DFT results

| formula | space group | case | functional | remark | result | measured |
|---|---|---|---|---|---|---|
| La$_2$Cr$_2$CSi$_2$ | I4/mmm, no. 139 | pressure: 2 GPa | HSE06 | - | theoretical E$_{gap}$ 0.00 eV | - |
| W$_2$TiTe$_6$ | P$\bar{6}$m2, no. 187 | - | r²SCAN | - | density of states N(E) averaged over approximately E$_F$ ± 0.2 eV 0.164 states/eV per atom | - |
| cuprous ferrite | P6$_3$/mmc, no. 194 | ++−− spin pattern | PBEsol | - | net magnetic moment μ 0.00 μB per atom | CuFeO2 (delafossite, rhombohedral, R-3m): saturation moment per atom 1.25 μB (powder, in a saturating field, 8 K, pulsed-field magnetization) |
| ordered BeAl$_{0.5}$Ga$_{0.5}$SiP$_3$ | P1, no. 1 | - | MACE-MPA-0 (machine-learned potential) | without LO-TO splitting | top zone-centre optical mode 542 cm⁻¹ | - |
| Nb$_2$CSe$_2$ | R$\bar{3}$m, no. 166 | initial space group R$\bar{3}$m | rVV10 | - | volume per atom 17.9 Å^3/atom | - |
| Ga$_4$AlN$_2$As$_3$ | R3m, no. 160 | - | PET-MAD-S 1.6 (machine-learned potential) | without LO-TO splitting | top zone-centre optical mode 638 cm⁻¹ | - |
| ordered HgS$_{0.6}$Se$_{0.2}$Te$_{0.2}$ | R3m, no. 160 | - | r²SCAN | doubtful | density of states N(E) averaged over approximately E$_F$ ± 0.2 eV 0.319 states/eV per atom | - |
| LuCuSn2 | P4/nmm | - | PBEsol | - | C$_{44}$ 35.63 GPa; ν$_H$ 0.282; polycrystalline P-wave velocity 3.725 km s⁻¹; shear sound speed (polycrystalline) 2.051 km s⁻¹; Debye temperature derived from elastic moduli 247.7 K | - |
| Y$_4$HfN$_5$ | I4/m, no. 87 | - | PBEsol | - | theoretical E$_{gap}$ 0.00 eV | - |
| μ-Ta$_6$Ni$_7$ | - | - | HSEsol | - | volume per atom 13.3 Å^3/atom | - |
| Cd2Au2AsSb | P3m1 | - | MACE-MPA-0 (machine-learned potential) | - | ΔH$_f$ -0.03 eV atom⁻¹ | - |
| Hf3TiBi2As2 | P3m1 | - | r²SCAN | - | lattice parameter a 3.902 Å; c-axis length 13.22 Å; mass per unit volume 10.96 g/cm3; average nearest-neighbor distance 2.707 Å | - |
| SbAs5S3Se6 | Cm | +1.5% uniaxial strain along [100] | HSEsol | - | theoretical min. direct gap 0.964 eV | - |
| Cs4CdIn2Cl12 | R-3m | on the lattice of Cs4CdBi2Cl12 | HSE06 | - | theoretical E$_{gap}$ 3.08 eV | - |
| Li$_2$CdSTe | P3m1, no. 156 | ε$_{biax}$ = +4.5% in the (0001) plane | HSE06 | - | theoretical E$_{gap}$ 2.42 eV | - |
| wurtzite mercuric selenide | P6$_3$mc, no. 186 | - | AM05 | - | theoretical E$_{gap}$ 0.00 eV | HgSe (F-43m): band gap 0.0 eV (zero-gap material) |